orthorhombic Cd₄Se₃Te (space group Pmm2, no. 25) by WC -> cell volume per atom 29.8 Å^3/atom
monoclinic Cr₂TiS₄(001) surface (space group C2/m, no. 12), 15.8 Å thick layer by r2SCAN+rVV10 -> mean density of states in a window of roughly ±0.2 eV centred on EF 0.576 states/eV per atom, electron spin polarization in an energy window around EF 54.16 %, max. atomic spin moment ms 2.702 μ_B
rhombohedral InGaPAs(112̄0) surface (space group R3m, no. 160), 4.1 Å thick layer by SevenNet-l3i5+D3(BJ) (machine-learned potential) -> γ_surf 0.69 J/m^2
orthorhombic CrTaO₄ (space group Cmmm, no. 65), neutral vacancy on the O sublattice (next to 2 Cr and 1 Ta), simulation box of 24 atoms by DFT-PBE -> mean density of states in a window of roughly ±0.4 eV centred on EF 0.138 states/eV per atom, electron spin polarization in an energy window around EF 53.87 %, net spin magnetization integrated over the cell 13.77 μ_B, max. atomic spin moment ms 3.439 μ_B
orthorhombic HfPtSi₂(100) surface (space group Pmn2₁, no. 31), 8.2 Å thick layer by WC -> mean density of states in a window of roughly ±0.2 eV centred on EF 0.387 states/eV per atom
TiWTe₃S, atomically thin sheet by WC -> theoretical band gap 0.00 eV
C54 TiSi₂(001) surface, 6.4 Å thick layer by RPBE -> mean density of states in a window of roughly ±0.2 eV centred on EF 0.916 states/eV per atom
PtNiAl2 (space group Pmn21), (100) surface, 8.3 Å film by SevenNet-0 (machine-learned potential) -> γ_surf 1.46 J/m^2
rhombohedral SnGe₇Si₂ (space group R3m, no. 160) by PET-OMat-S (machine-learned potential) -> second-order elastic constant C44 37.06 GPa, Poisson's ratio νH in the Hill approximation 0.215, Vickers hardness HV from an empirical formula 6.121 GPa
tetragonal TaSiAs (space group P4/nmm, no. 129), neutral As self-interstitial, supercell size: 24 atoms, reference: pure elements by DFT (LDA) (remark: doubtful: it includes the strain energy of another functional's geometry) -> formation enthalpy 6.50 eV
trigonal CsRbZrF₆ (space group P3m1, no. 156) by PET-MAD-S 1.6 (machine-learned potential) -> polycrystalline shear wave velocity 1.780 km s⁻¹, Debye temperature ΘD from the average sound velocity 223.6 K
PtBiSb (space group R3), In substituting for Sb (site 2 of 2), 1 in 8 by DFT-PBEsol -> mean density of states in a window of roughly ±0.4 eV centred on EF 0.359 states/eV per atom
cubic MgZn₃O₄ (space group Pm3̄m, no. 221), neutral F interstitial, supercell size: 32 atoms, reference: pure elements by DFT-PBE -> formation enthalpy 1.42 eV
cubic MnS₂(001) surface (space group Pa3̄, no. 205), 5.4 Å thick layer by WC -> work function φ 4.66 eV
wurtzite AlN, C substituting for N, sublattice concentration 1/18 by PET-OMat-S (machine-learned potential) -> substitution energy E_sub 4.50 eV
trigonal Co₂NiSi₆ (space group P3̄m1, no. 164), neutral vacancy on the Si sublattice (next to 3 Co, 1 Ni and 6 Si), supercell size: 36 atoms, reference: pure elements by SevenNet-l3i5 (machine-learned potential) -> formation enthalpy 1.68 eV
WVS4 (space group P-6m2), P substituting for S (next to 3 W), 25% P by DFT (LDA) -> mean density of states in a window of roughly ±0.4 eV centred on EF 0.670 states/eV per atom, electron spin polarization in an energy window around EF -5.82 %, net spin magnetization integrated over the cell 0.589 μ_B, max. atomic spin moment ms 0.614 μ_B
hexagonal MoAl₅ (space group P6₃22, no. 182), Pb substituting for Al (site 1 of 3), sublattice concentration 1/30 by MACE-MPA-0 (machine-learned potential) -> substitution energy E_sub 2.36 eV
Al4Sb2AsP (space group P-42m), Mg substituting for Al, 1 in 16 by MS2 (remark: doubtful: it includes the strain energy of another functional's geometry) -> substitution energy E_sub 0.53 eV
rhombohedral CdZnSe₂ (space group R3m, no. 160) by DFT-PBEsol -> cell volume per atom 25.2 Å^3/atom
cubic TiSiO₄ (space group F4̄3m, no. 216), Al substituting for Si, dopant: Al, 25% by DFT-PBE -> net spin magnetization integrated over the cell 0.995 μ_B, max. atomic spin moment ms 0.083 μ_B
monoclinic TiNb₂TaC₄ (space group P2/m, no. 10), neutral Nb antisite on the Ti site, supercell size: 32 atoms, reference: pure elements by MACE-MPA-0 (machine-learned potential) -> formation enthalpy 0.86 eV
rhombohedral Pt₃Te₅Se (space group R3, no. 146), neutral Se antisite on the Te site (site 1 of 3), simulation box of 36 atoms by DFT-PBE -> average outward relaxation of the first-neighbor shell around the defect -0.031 angstrom, largest host-atom relaxation distance 0.044 angstrom
NiCuZn2 (space group P4/mmm) by DFT-PBE -> unit cell dimension a 2.708 angstrom, c 6.826 angstrom, volumetric mass density 8.390 g/cc, mean nearest-neighbor separation 2.544 angstrom, shortest nearest-neighbor distance 2.522 angstrom
orthorhombic HfZrTiGeO₈ (space group P222, no. 16) by DFT-r2SCAN -> volumetric mass density 6.946 g/cc, mean nearest-neighbor separation 1.885 angstrom, unit cell dimension a 4.817 angstrom, lattice parameter b 5.069 angstrom, c 5.074 angstrom, mean nearest-neighbour (NN) distance of titanium for a coordination number of 4 1.883 angstrom
trigonal Mg₆O₄SeS (space group P3̄m1, no. 164), Br substituting for S, sublattice concentration 1/4 by DFT (LDA) -> mean density of states in a window of roughly ±0.4 eV centred on EF 0.053 states/eV per atom
AuGe2 (space group Fm-3m), (311) surface, 7.5 Å film by DFT (LDA) -> γ_surf 0.86 J/m^2
MgCuAg (space group Imma) by DFT-PBE (remark: doubtful: it includes the strain energy of another functional's geometry) -> ΔH_mix relative to MgCu₂ (Fd3̄m) and MgAg₂ (Fd3̄m) 28.51 meV/atom
orthorhombic CaF₂ (space group Pnma, no. 62) by SevenNet-l3i5 (machine-learned potential) -> cell volume per atom 12.9 Å^3/atom; vs experiment: CaF2 (Fm-3m): volume 13.59 Å³/atom (298 K, diffraction)
Pb₄TeSe₃, atomically thin sheet by rev-vdW-DF2 (remark: doubtful: the cell and its end members may not have kept one structure) -> enthalpy of mixing from the two-dimensional end members PbSe and PbTe of the same structure type 18.81 meV/atom
beta-Si₃N₄, In substituting for Si, sublattice concentration 1/12 by DFT-PBEsol -> substitution energy E_sub 5.93 eV
monoclinic SnGe₂S₆ (space group C2, no. 5) by DFT-r2SCAN (remark: doubtful) -> orientationally averaged effective hole mass (harmonic average) 1.919 mₑ